Q: What does RPBE give for the (101̄0) surface plane of CoCu (P6₃/mmc) (6.4 Å slab)?
A: The electron work function is 3.94 eV.

Q: What does optB88-vdW give for Sc incorporated on the Zr sublattice in HfN₃TiZr (P3m1) (Sc doping level: 25%)?
A: The density of states N(E) averaged over approximately E_F ± 0.4 eV is 0.347 states/eV per atom.

Task: estimate the DFT-LDA result for a (010) film of ordered Sr₀.₅Ca₀.₅H₂ (about 14 Å thick, orientation given in the ordered crystal's axes, with bromine in place of the outermost hydrogen).
Answer: calculated E_g (direct) 3.085 eV

Q: What does DFT-LDA give for BiSSb₃Se₃Te₂ (Cm) (remark: doubtful: it includes the strain energy of another functional's geometry)?
A: The formation enthalpy is -0.17 eV atom⁻¹.

Q: What does revTPSS give for a neutral La vacancy in LaSbTe (P4/nmm) (24-atom cell) (remark: doubtful)?
A: The density of states N(E) averaged over approximately E_F ± 0.4 eV is 0.474 states/eV per atom.

Q: What does PW91 give for the (11-20) surface of hexagonal diamond Si (P63/mmc) (3.8 Å film, hydrogen-capped)?
A: The calculated band gap E_g is 3.13 eV.
As measured, bulk Si (4-layer polytype, P63/mmc) has a band gap of 1.2 eV (optical transmission).

Task: estimate the MACE-MPA-0 (machine-learned potential) result for ordered NiSb₀.₅As₀.₅ (P6̄m2).
Answer: volume 16.2 Å³ per atom

Task: estimate the GGA-PBE result for C₂GeN₄ (Pn3̄m).
Answer: ε_s 4.9

Q: What does PBE+D3(BJ) give for a sheet of MoSSe (P3̄m1) (number of layers: 5)?
A: The cleavage energy E_cl is 0.56 J m-2.

Q: What does r2SCAN meta-GGA give for ordered W₀.₅Mo₀.₅Te₂ (Pmma) (remark: doubtful: it includes the strain energy of another functional's geometry)?
A: The formation enthalpy is -0.18 eV atom⁻¹.

Q: What does HSE06@PBE give for W3MoSeS5Te2 (Pm)?
A: The calculated band gap E_g is 1.18 eV.

Task: estimate the GGA-PBE result for a neutral N vacancy (site 5 of 5) in YSc3AlN5 (R3m) (30-atom cell, from the pure elements) (remark: doubtful).
Answer: defect formation energy 3.22 eV

Task: estimate the GGA-PBEsol result for the (001) surface of AuNiSn (I4/mmm) (6.3 Å film).
Answer: density of states N(E) averaged over approximately E_F ± 0.2 eV 0.768 states/eV per atom

Task: estimate the GGA-PBEsol result for the (100) surface plane of NbS₄V (Cmmm) (16.4 Å slab).
Answer: mean nearest-neighbour distance 2.317 Å, geometric slab thickness excluding atomic radii 15.86 Å and shortest nearest-neighbor distance 2.237 Å

Q: What does GGA-PBE give for a neutral vacancy on the In sublattice in ordered In₀.₅Ga₀.₅N (Pmc2₁) (relative to the pure elements, supercell of 32 atoms) (remark: doubtful: it includes the strain energy of another functional's geometry)?
A: The defect formation energy is 5.86 eV.

Task: estimate the rev-vdW-DF2 result for a neutral vacancy on the Re sublattice in Ag₂Cl₆Re (R3̄) (calculated in a cell of 36 atoms).
Answer: average outward breathing displacement of the defect's nearest neighbours 0.361 Å and largest displacement of a host atom 1.182 Å